First-principles data

When ZnSe (F-43m) is measured, the volume is 22.76 Å³/atom (diffraction). r2SCAN+D3(BJ) predicts that ZnSe in R-3m has a volume of 24.8 Å³ per atom.